Computed values

Formula	Symmetry	System	Functional	Remark	Result	observed
Hf$_{3}$La$_{4}$	I4/mmm	-	GGA-PBEsol	-	density of states N(E) averaged over approximately E$_{F}$ ± 0.4 eV 1.355 states/eV per atom	-
ytterbium dirhodium disilicide (YbRh$_{2}$Si$_{2}$)	I4/mmm	copper substituting for rhodium, 1 in 10	HSE	doubtful	density of states N(E) averaged over approximately E$_{F}$ ± 0.4 eV 0.360 states/eV per atom	-
SnZr$_{2}$	I4/mmm	-	GGA-PBEsol	doubtful: the average over energy may be far from the value at the Fermi level itself, and can even change the other way	density of states N(E) averaged over approximately E$_{F}$ ± 0.4 eV 0.885 states/eV per atom	-
α-ditantalum carbide	P$\bar{3}$m1	-	DFT-LDA	-	density of states N(E) averaged over approximately E$_{F}$ ± 0.4 eV 0.305 states/eV per atom	-
Mo$_{5}$B$_{2}$P	Fmmm	carbon substituting for boron, 1 in 8	HSE	-	density of states N(E) averaged over approximately E$_{F}$ ± 0.4 eV 0.513 states/eV per atom	-
TiTa2Mo6	P-31m	Ag substituting for Mo, 1 in 18	DFT-LDA	-	density of states N(E) averaged over approximately E$_{F}$ ± 0.4 eV 0.764 states/eV per atom	-
MoSi2-type AlAu$_{2}$	I4/mmm	nickel substituting for aluminum, 1 in 9	GGA-PBEsol	-	density of states N(E) averaged over approximately E$_{F}$ ± 0.4 eV 0.322 states/eV per atom	-
Y2MnS4	Cmc21, orthorhombic	neutral S vacancy (V_S) (site 3 of 4), 28 atoms per supercell	GGA-PBEsol	not the ground state	density of states N(E) averaged over approximately E$_{F}$ ± 0.4 eV 0.142 states/eV per atom; electron spin polarization in an energy window around E$_{F}$ -67.75 %; net magnetic moment of the simulation cell (spin only) 18 μ_B; largest single-site spin moment (m$_{max}$) 4.183 μ_B	-
SnAg$_{3}$Y$_{3}$Se$_{8}$	R$\bar{3}$m	cadmium substituting for silver, 1 in 6	GGA-PBEsol	-	density of states N(E) averaged over approximately E$_{F}$ ± 0.4 eV 0.119 states/eV per atom	-
MoTaC$_{2}$	P$\bar{3}$m1	-	HSE	-	density of states N(E) averaged over approximately E$_{F}$ ± 0.4 eV 0.441 states/eV per atom	-
Mo2GaC MAX phase	P63/mmc	Au substituting for Mo, 1 in 16	HSE12	-	density of states N(E) averaged over approximately E$_{F}$ ± 0.4 eV 0.339 states/eV per atom	-
Cr$_{3}$Nb$_{2}$Si	P6$_{3}$/mmc	arsenic substituting for silicon, 1 in 6	mBEEF	-	density of states N(E) averaged over approximately E$_{F}$ ± 0.4 eV 0.558 states/eV per atom	-
C15 Laves phase V$_{2}$Ta	-	gallium substituting for vanadium, 1 in 16	BEEF-vdW	-	density of states N(E) averaged over approximately E$_{F}$ ± 0.4 eV 1.017 states/eV per atom	-
BiAm	R$\bar{3}$m	germanium substituting for bismuth, 1 in 14	HSE	-	density of states N(E) averaged over approximately E$_{F}$ ± 0.4 eV 0.768 states/eV per atom; net magnetic moment of the simulation cell (spin only) 0.000 μ_B; largest single-site spin moment (m$_{max}$) 6.518 μ_B	-
IrLa$_{4}$Se$_{2}$S	P2/m	neutral sulfur on the selenium site (site 2 of 2), 32-atom cell	GGA-PBEsol	-	density of states N(E) averaged over approximately E$_{F}$ ± 0.4 eV 0.690 states/eV per atom	-
α-nickel sulphide	-	phosphorus substituting for sulfur, under -1.5% of biaxial strain in the (0001) plane, 16.7% P	AM05	-	density of states N(E) averaged over approximately E$_{F}$ ± 0.4 eV 0.627 states/eV per atom	-
Al$_{6}$RhBa	P4/mmm	-	GGA-PBEsol	-	density of states N(E) averaged over approximately E$_{F}$ ± 0.4 eV 0.382 states/eV per atom	-
B19 TiAu	Pmma	-	GGA-PBEsol	-	density of states N(E) averaged over approximately E$_{F}$ ± 0.4 eV 1.077 states/eV per atom; electron spin polarization in an energy window around E$_{F}$ 7.87 %; largest single-site spin moment (m$_{max}$) 0.458 μ_B	ordered moment 0.15 μB (orthorhombic Pmma, for Ti, neutron diffraction)
Mo3Cr	P4/mmm	W substituting for Mo (14-fold site), 1 in 24	r²SCAN	-	density of states N(E) averaged over approximately E$_{F}$ ± 0.4 eV 0.644 states/eV per atom	-
Zr$_{3}$Ge$_{2}$	P4/mbm	hafnium substituting for zirconium (6-fold site), 16.7% Hf	GGA-PBEsol	-	density of states N(E) averaged over approximately E$_{F}$ ± 0.4 eV 0.694 states/eV per atom	-
cubic palladium diselenide	-	sodium substituting for palladium, 1 in 8	optB88-vdW	-	density of states N(E) averaged over approximately E$_{F}$ ± 0.4 eV 0.543 states/eV per atom	-
antiperovskite SnCo$_{3}$C	-	-	r2SCAN+rVV10	-	density of states N(E) averaged over approximately E$_{F}$ ± 0.4 eV 0.458 states/eV per atom; electron spin polarization in an energy window around E$_{F}$ -32.93 %; largest single-site spin moment (m$_{max}$) 1.000 μ_B	-
C40 tantalum disilicide	P6$_{4}$22	lanthanum substituting for tantalum, 1 in 18	r2SCAN+SOC	-	density of states N(E) averaged over approximately E$_{F}$ ± 0.4 eV 0.277 states/eV per atom	-
Zn$_{4}$Cu$_{7}$Ni	P$\bar{1}$	neutral zinc-site vacancy (site 2 of 2), 24-atom cell	r2SCAN+rVV10	-	density of states N(E) averaged over approximately E$_{F}$ ± 0.4 eV 0.339 states/eV per atom	-